Simulation summary

## trigonal Cd2CaAs2(11-20) slab [P-3m1, no. 164], 4.5 Å film
PW91 results
remark: doubtful: it includes the strain energy of another functional's geometry
surface energy γ: 0.55 J/m^2

## tetragonal Cr2HgS4 [I4_1/amd, no. 141], Sb substitutional on Hg, 1 in 4
DFT-PBEsol results
M_tot per cell: 23.38 μB
largest atomic spin magnetic moment: 2.621 μB

## orthorhombic PbCsBrCl2 [Pmn2_1, no. 31]
DFT-PBEsol results
density: 4.808 g cm⁻³
average distance from each atom to its closest neighbor: 2.975 Å
lattice constant a: 4.454 Å
cell parameter along the b axis: 9.322 Å
unit-cell parameter c: 16.33 Å
mean nearest-neighbour distance of Br: 3.018 Å

## trigonal ordered CuIn0.5Ga0.5O2(11-20) slab [P-3m1, no. 164], 7.8 Å film
DFT (LDA) results
IP: 5.00 eV

## trigonal Sc3In4GaBAl3N12 [P3, no. 143]
PBEsol0 results
computed widest gap in the density of states around E_F: 3.064 eV
computed energy gap between occupied and unoccupied states: 3.064 eV

## beta-BiKS2(11-20) slab, 8.3 Å film
DFT-PBE results
IP: 4.49 eV

## tetragonal InLiO2 [I4_1/amd, no. 141], Mn substitutional on Li, 1 in 8
HSE03 results
remark: doubtful: the moment doesn't fit the electron count, so bands are partly filled on this k-mesh
computed widest gap in the density of states around E_F: 1.181 eV
computed energy gap between occupied and unoccupied states: 0.000 eV
M_tot per cell: 4.75 μB
largest atomic spin magnetic moment: 4.563 μB
experiment: InLiO2 (I41/amd): optical gap = 4.0 eV (from a Tauc plot, at an unstated temperature, by diffuse reflectance, on a powder)

## WS2, In substitutional on W in a sheet, 1 in 12
DFT (r2SCAN) results
remark: doubtful: it includes the strain energy of another functional's geometry
substitution energy: 4.91 eV

## CuPt-ordered In0.5Ga0.5As(11-20) slab, 4.2 Å film
DFT-PBE results
IP: 5.11 eV

## orthorhombic RuMoN2(100) slab [Pnnm, no. 58], 7.4 Å film
DFT-PBE results
workfunction: 4.73 eV

## Cu3Ti-type SnCu3(100) slab, 6.4 Å film
DFT-PBEsol results
surface energy γ: 1.10 J/m^2

## orthorhombic ordered PbS0.5Se0.5(100) slab [Pmmn, no. 59], 8.6 Å film
DFT-PBE results
electron affinity χ: 3.43 eV

## antifluorite Li2Te [Fm-3m], As substituting for Te, 12.5% As
DFT (LDA) results
remark: doubtful: the moment doesn't fit the electron count, so bands are partly filled on this k-mesh
M_tot per cell: 0.740 μB
largest atomic spin magnetic moment: 0.137 μB

## W2MoSi3Ge3 [C2]
r²SCAN+D3(BJ)-ATM results
ΔH_f: -0.10 eV/atom

## AuBe5-type Ni5Zr [F-43m, no. 216], Pd substitutional on Ni (6-fold site), 20% Pd
DFT-PBEsol results
remark: doubtful
electronic density of states near the Fermi level (within about 0.4 eV): 1.137 states/eV per atom
spin polarization near E_F: -18.73 %

## monoclinic Ga2Sc2SiO8 [C2/m, no. 12], neutral Ga-on-Sc antisite, 39-atom cell, from the pure elements
DFT-PBE results
remark: doubtful: it includes the strain energy of another functional's geometry
E_f: 3.90 eV